First-principles data

silicon(IV) oxide (space group I4/mmm, No. 139), +0.5% biaxial strain parallel to (001)
functional: DFT-PBE
theoretical Eg: 5.27 eV
experimental value: unstrained SiO2 (quartz, P3121): band gap = 9.0 eV (approximate)

InAl3Sb2As2 (space group Amm2), on the lattice of GaAl3Sb2As2
functional: DFT-PBEsol
theoretical Eg: 0.38 eV

α-Si3N4 (space group P31c)
functional: GFN1-xTB (tight binding)
theoretical Eg: 4.78 eV
experimental value: optical gap = 5.6 eV (powder, diffuse reflectance edge)

marcasite-type ruthenium diarsenide (space group Pnnm, No. 58)
functional: HSEsol
theoretical Eg: 1.07 eV
experimental value: optical gap = 0.8 eV (300 K, direct, approximate)

Ni3FeSi4 (space group R3, No. 146)
functional: DFT-r2SCAN
theoretical Eg: 0.00 eV

Sc4InN5 (space group C2/m, No. 12)
functional: mBJ
theoretical Eg: 1.67 eV

gallium monotelluride, freestanding sheet
functional: HSE06+D3(BJ)
theoretical Eg: 2.10 eV

PbHg2SSe2 (space group P-3m1, No. 164)
functional: DFT-PBEsol
theoretical Eg: 0.00 eV